When Sr2ZrSnO6 (P4/mmm) is calculated with r2SCAN (remark: doubtful: it includes the strain energy of another functional's geometry), the formation energy is -3.06 eV per atom.
When the (100) surface of TiNiSi2 (Pmn21) (7.6 Å film) is calculated with PBEsol, the surface energy is 1.63 J/m².
When Ti substituting for Ta in TaCrAlC (P-3m1) (25% Ti) is calculated with r2SCAN, the lattice constant a is 2.970 Å, the lattice constant c is 13.18 Å, the mean distance from the doped site to its 3 nearest neighbours is 2.076 Å and the change in volume per atom is -0.720 %.
When Sn substituting for Bi (site 2 of 3) in a sheet of In2SbBi (1 in 6) is calculated with LDA (remark: doubtful), the work function is 4.88 eV.
When As replacing Sn (next to 2 Ge and 2 Sn) in Sn2GeSi (Pmm2) (6.25% As doping) is calculated with PBEsol, the lattice constant a is 4.252 Å, the lattice constant b is 4.261 Å, the lattice constant c is 6.050 Å, the mean distance from the doped site to its 4 nearest neighbours is 2.611 Å and the change in volume per atom is -0.664 %.
When the (100) surface of D022 VAl3 (I4/mmm) (film 3.7 angstroms in thickness) is calculated with r2SCAN, the net magnetic moment is 0.46 μB per atom.
When the (11-20) surface of AlBNSb (R3m) (film 8.5 angstroms in thickness) is calculated with LDA, the work function is 4.43 eV.
We ran revPBE on a 2D sheet of BN (Fmm2) (N = 2 layers) and found that its electron affinity is 1.46 eV. Experiment gives BN (cubic, F-43m) an electron affinity of -0.3 eV.
We ran PBEsol on Si replacing In (site 1 of 2) in In2Al3Sb5 (R3m) (7.14% Si doping) and found that its computed widest gap near the Fermi level is 0.429 eV and its computed gap between filled and empty levels is 0.000 eV.
When a 2D sheet of orthorhombic GeSe (N = 4 layers) is calculated with PBE0@PBE, the computed smallest direct gap is 2.091 eV. Experiment gives GeSe (Pnma) a smallest direct gap of 1.52 eV (nanostructure, 4 layers, diffuse reflectance).
When As replacing Se (site 1 of 2) in Ge4SSe2Te (R3m) (site fraction 1/8) is calculated with PBE, the computed gap between filled and empty levels is 0.000 eV and the computed widest gap near the Fermi level is 0.209 eV.
We ran PBEsol on the (11-20) surface of RuCoAl4 (R-3m) (film 4.0 angstroms in thickness) and found that its work function is 4.31 eV.
When the (11-20) surface of CoNiSi4 (R-3m) (film 5.7 angstroms in thickness) is calculated with revPBE, the computed band gap is 0.00 eV.
When ZnSnS2 (R3m) is calculated with PBE0@PBE, the computed band gap is 2.13 eV.
When As replacing S (4-fold site) in Ag5PS4Cl2 (Amm2) (site fraction 1/12) is calculated with PET-OMat-S (machine-learned potential), the substitution energy is 1.29 eV.
We ran LDA on Hf3CoNiSi3 (Cmc21) (remark: doubtful: it includes the strain energy of another functional's geometry) and found that its formation energy is -0.93 eV per atom.
When the (100) surface of MoGeSi (Pnma) (film 9.3 angstroms in thickness) is calculated with PBEsol, the work function is 4.97 eV.
When the (110) surface of Sn2F3I (Cmcm) (film 8.1 angstroms in thickness) is calculated with r2SCAN, the electron affinity is 2.55 eV.
We ran PBE on K replacing Na in Cs2NaInF6 (Fm-3m) (site fraction 1/4) and found that its lattice constant a is 9.168 Å, its mean distance from the doped site to its 6 nearest neighbours is 2.508 Å and its change in volume per atom is 3.498 %.
We ran LDA on Si3C2Ge (P3m1) (remark: doubtful: it includes the strain energy of another functional's geometry) and found that its formation energy is 0.43 eV per atom.
When the (111) surface of Ta3Cu (Pm-3m) (film 4.6 angstroms in thickness) is calculated with PBEsol, the surface energy is 2.52 J/m².
When GeSi4 (Imma) is calculated with r2SCAN, the lattice constant a is 3.875 Å, the lattice constant b is 3.878 Å and the lattice constant c is 27.38 Å.
We ran PBEsol on the (100) surface of NaN3 (C2/m) (film 14.8 angstroms in thickness) and found that its ionization potential is 5.56 eV.
We ran LDA on the neutral H interstitial in tetragonal YOCl (P4/nmm) (24-atom supercell, elemental reference states) (remark: doubtful: it includes the strain energy of another functional's geometry) and found that its formation energy is 3.29 eV.
When the (11-20) surface of CoPd (R-3m) (4.0 Å film) is calculated with PBE, the net magnetic moment is 1.15 μB per atom.
When neutral Al on the Pt site in Mo6PtAl (Pm-3) (32-atom supercell, elemental reference states) is calculated with PBE (remark: doubtful: it includes the strain energy of another functional's geometry), the formation energy is -0.03 eV.
We ran PET-OMat-S (machine-learned potential) on the (110) surface of CoSi2 (P4/mmm) (film 9.5 angstroms in thickness) and found that its surface energy is 1.04 J/m².
We ran PBE+D3(BJ) on Al replacing Zn in SnZnSe2 (R3m) (25% Al doping) and found that its lattice constant a is 3.937 Å, its lattice constant c is 23.78 Å, its mean distance from the doped site to its 3 nearest neighbours is 2.388 Å and its change in volume per atom is -0.492 %.
When Fe2P-type Pt2Ge is calculated with PBEsol, the density of states within about 0.4 eV of the Fermi level is 0.226 states/eV per atom.
We ran r2SCAN on a neutral Ni vacancy (site 3 of 4) in Ti3CoNi4Si4 (Pm) (24-atom supercell) and found that its density of states within about 0.4 eV of the Fermi level is 0.686 states/eV per atom.
We ran PBE on the (11-20) surface of SrPbF4 (R-3m) (6.3 Å film) and found that its electron affinity is 1.52 eV.
We ran PBE on a neutral Nb vacancy (site 2 of 2) in Ta2Nb2TiC5 (Cm) (30-atom supercell) and found that its mean outward shift of the defect site's first shell of neighbours is 0.044 Å and its largest shift of a host atom is 0.110 Å.